Calculated properties

Formula	Space group	Case	Functional	Remark	Result	expt.
monoclinic KSbTe2	C2/c, no. 15	-	G0W0 with spin-orbit coupling	-	calculated band gap 1.50 eV	-
tetragonal ordered Mg0.25Zn0.75O	I-42m, no. 121	-	hybrid DFT (HSE06)	-	calculated E_g^dir 3.08 eV	Mg0.25Zn0.75O (alloy, wurtzite, P63mc): band gap 3.8 eV (film, 300 K, optical absorption)
cubic Zn3MnVN4	P-43m, no. 215	-	DFT (r2SCAN)	-	ΔE_f -0.19 eV/atom	-
orthorhombic ZnGa2SnN4	Pna21, no. 33	-	DFT (r2SCAN)	-	ΔE_f -0.36 eV/atom	-
hexagonal Y2NiAs2	P63/mmc, no. 194	-	DFT (r2SCAN)	-	bulk modulus 102 GPa	-
MgIn2Te4	I-4	-	r²SCAN+rVV10	-	calculated E_g^dir 1.70 eV	-
monoclinic Y2BiO5	P21/c, no. 14	-	r²SCAN+rVV10	-	ΔE_f -2.90 eV/atom	-
rhombohedral Li2Mn5Al3	R-3m, no. 166	-	DFT (r2SCAN)	the magnetic order is undecided	largest site-resolved magnetic moment 3.93 Bohr magnetons; magnetization 0.21 T; absolute spin polarisation at the Fermi level 31 %; E(lowest non-FM order) − E(FM) -47 meV per magnetic atom	-
CuAl2SbO6	Pnnm	-	r²SCAN+rVV10	-	theoretical density 5.50 g cm⁻³; formation energy ΔE_cp relative to the most competing phases 183 meV atom⁻¹; cohesive energy E_c 5.33 eV/atom	-
hexagonal Nb2VN3	P-6m2, no. 187	double counting: following, bands: r2scan, kelvin: 600	r²SCAN+DMFT at 600 K	-	magnetic-ion contribution to the states at the poorer edge of the DMFT gap (0 if there is no gap or a wide band sets it) 0.00 %	-
Pb2Ni2O7	Fd-3m	(111) surface	DFT (r2SCAN)	-	specific surface energy 0.56 J/m²	-
LaCoGe2	Cmcm	-	DFT (r2SCAN)	-	bulk modulus 93 GPa	-
Mo5N6	P6322	-	DFT (r2SCAN)	-	calculated band gap 0.00 eV	-
orthorhombic MnInF5	Pbam, no. 55	-	r²SCAN+U	-	ΔE_f -2.78 eV/atom	-
Au2RuSe3	Pca21	-	r²SCAN+rVV10	-	theoretical density 10.72 g cm⁻³; formation energy ΔE_cp relative to the most competing phases 186 meV atom⁻¹; cohesive energy E_c 3.86 eV/atom; total DOS at the Fermi energy 0.32 per eV per atom	-
rhombohedral CaCd7Al8As8S8	R3m, no. 160	-	r²SCAN+rVV10	-	theoretical density 4.32 g cm⁻³; cohesive energy E_c 3.62 eV/atom	-
tetragonal Ag3SbS4(0 0 1) surface	I-42m, no. 121	-	r²SCAN+rVV10	may be polar	specific surface energy 0.74 J/m²	-
tetragonal MnHfF8	P42/mmc, no. 131	-	DFT (r2SCAN)	-	theoretical density 4.04 g cm⁻³; formation energy ΔE_cp relative to the most competing phases 39 meV atom⁻¹; cohesive energy E_c 4.95 eV/atom	-
monoclinic CuGa2RhS5	Cm, no. 8	-	r²SCAN+rVV10	-	calculated band gap 0.87 eV	-
orthorhombic BaAl2Si2	Cmcm, no. 63	-	DFT (r2SCAN)	-	bulk modulus 60 GPa	-
cubic KTl2ScF6(2 1 0) surface	Fm-3m, no. 225	-	DFT (r2SCAN)	perhaps lowered by a distortion	specific surface energy 0.24 J/m²	-
tetragonal Fe4CoB3(3 1 0) surface	I4/mcm, no. 140	-	DFT-PBEsol	-	workfunction 4.80 eV	-
monoclinic LaAlTiO5	C2/c, no. 15	spin-unpolarized	DFT (r2SCAN)	-	theoretical density 4.89 g cm⁻³; cohesive energy E_c 6.80 eV/atom	-
Cu7MgO8	P-1	-	r²SCAN+U+rVV10	-	theoretical density 6.33 g cm⁻³	-
hexagonal gallium ferrite	P63/mmc, no. 194	-	r²SCAN+U	-	energy gain of the lowest magnetic state found (collinear or noncollinear) over the trial's own order 18.4 meV per magnetic atom; noncollinear stabilization energy with the crystal structure held fixed 23.6 meV per magnetic atom; angle between the closest noncollinear magnetic moments 120 °; energy lowering from the most stable collinear to a non-collinear spin structure 18.4 meV per magnetic atom; energy gain of noncoplanar order over the lowest coplanar or collinear state 0.0 meV per magnetic atom; energy of the FM state above the lowest magnetic order (collinear or noncollinear) 307 meV per magnetic atom	-
triclinic GaZrO4	P-1, no. 2	-	DFT (r2SCAN)	-	theoretical density 5.01 g cm⁻³; formation energy ΔE_cp relative to the most competing phases 103 meV atom⁻¹; cohesive energy E_c 5.96 eV/atom	-
Pd7Pt6Cu19	Fm-3m	-	DFT (r2SCAN)	-	ΔE_f -0.14 eV/atom	-
triclinic InZrSbO6	P-1, no. 2	-	r²SCAN+rVV10	-	theoretical density 6.60 g cm⁻³; formation energy ΔE_cp relative to the most competing phases 35 meV atom⁻¹; cohesive energy E_c 5.60 eV/atom	-
orthorhombic Sr10Ni5O19	Immm, no. 71	-	DFT (r2SCAN)	-	atomic volume 13.0 Å³ per atom	-
orthorhombic Zn2Ni2O5	Cmm2, no. 35	-	r²SCAN+U	-	ΔE_f -1.27 eV/atom	-
tetragonal InSi2Sb	I4/mmm, no. 139	-	r²SCAN+rVV10	-	atomic volume 25.7 Å³ per atom	-
NaBa3Sc2InAs2O5	I-4m2	(105) surface	DFT (r2SCAN)	may be polar	specific surface energy 0.77 J/m²	-